When BaLaCuS3 in Pnma, no. 62 is calculated with DFT-HSE06, the calculated least direct gap is 1.92 eV.
We ran DFT-HSE06 on Gd(CN2)F in Cmcm and found that its calculated least direct gap is 4.03 eV and its calculated band gap with spin-orbit coupling is 3.98 eV.
When NaInS2 in R-3m, no. 166 is calculated with DFT-HSE06, the calculated least direct gap is 3.02 eV.
We ran DFT-HSE06 on DyCuOSe in P4/nmm, no. 129 (remark: 4f levels left out) and found that its calculated least direct gap is 2.40 eV.
We ran DFT-HSE06 on KCuPdSe5 in P2_1/m, no. 11 and found that its calculated least direct gap is 1.88 eV.
We ran DFT-HSE06 on spinel MgSc2Te4 and found that its calculated least direct gap is 1.16 eV and its calculated band gap with spin-orbit coupling is 0.84 eV.
We ran DFT-HSE06 on Li2CaGeO4 in I-42m, no. 121 and found that its calculated least direct gap is 6.29 eV and its calculated band gap with spin-orbit coupling is 6.22 eV.
When NiAs-type BaO in P63/mmc is calculated with DFT-HSE06, the calculated least direct gap is 3.84 eV, the density is 6.23 g/cm³ and the energy above competing phases is 23 meV/atom. Experiment gives BaO (NaCl type, Fm-3m) a smallest direct gap of 3.98 eV (single crystal, 2 K, direct gap at X point). Experiment gives BaO (cubic, Fm-3m) a density of 5.992 g/cm³ (single crystal, 298 K).
When Ba2Y2O5 in C2/m, no. 12 is calculated with r2SCANh, the calculated least direct gap is 4.30 eV, the density is 5.68 g/cm³ and the energy above competing phases is 58 meV/atom.
When Al2SnO4 in Ama2 is calculated with DFT-HSE06, the calculated least direct gap is 4.73 eV.
We ran HSE06+D3 on Ag2HgSiTe4 in I-42m, no. 121 and found that its calculated least direct gap is 0.80 eV, its calculated band gap with spin-orbit coupling is 0.57 eV, its density is 6.63 g/cm³ and its energy above competing phases is 26 meV/atom.
We ran DFT-HSE06 on α-Cu3V2O8 in P-1, no. 2 and found that its calculated least direct gap is 3.32 eV.
We ran DFT-HSE06 on K2PdC2 in P-3m1, no. 164 and found that its calculated least direct gap is 2.31 eV, its calculated band gap with spin-orbit coupling is 2.21 eV, its density is 2.86 g/cm³ and its energy above competing phases is -5 meV/atom. Measurements on it find a smallest direct gap of 2.55 eV (powder, diffuse reflectance) and an optical gap of 2.55 eV (at the absorption edge's inflection point, at an unstated temperature, by diffuse reflectance, on a powder).
We ran DFT-HSE06 on Sr3SeO6 in R-3, no. 148 and found that its calculated least direct gap is 4.95 eV.
We ran DFT-HSE06 on KBaBiO4 in I4mm and found that its calculated least direct gap is 2.91 eV.
We ran DFT-HSE06 on Na2VF5 in P21/c and found that its calculated least direct gap is 3.75 eV.
We ran DFT-HSE06 on Cd2AuGaSe2S2 in Cm, no. 8 and found that its calculated least direct gap is 0.68 eV and its calculated band gap with spin-orbit coupling is 0.66 eV.
We ran DFT-HSE06 on AgZnGaS3 in Cm and found that its calculated least direct gap is 2.03 eV and its calculated band gap with spin-orbit coupling is 1.98 eV.
When KNd2NbO6 in P2_1/c, no. 14 is calculated with DFT-HSE06 (remark: 4f levels left out), the calculated least direct gap is 5.22 eV and the calculated band gap with spin-orbit coupling is 5.15 eV.
We ran DFT-HSE06 on LiCd2InTe4 in I-42m and found that its calculated least direct gap is 1.97 eV and its calculated band gap with spin-orbit coupling is 1.67 eV.
When chalcopyrite AgGaSe2 in I-42d is calculated with DFT-r2SCAN, the calculated least direct gap is 0.82 eV. Experimentally, it has a band gap of 1.8 eV.
We ran DFT-HSE06 on SbF5 in C2/c, no. 15 and found that its calculated least direct gap is 6.10 eV and its calculated band gap with spin-orbit coupling is 5.98 eV.
When Ba2PdO3 in Immm is calculated with DFT-HSE06, the calculated least direct gap is 2.15 eV and the calculated band gap with spin-orbit coupling is 1.69 eV.
We ran DFT-HSE06 on AgS2O6F2 in P21/c and found that its calculated least direct gap is 2.30 eV.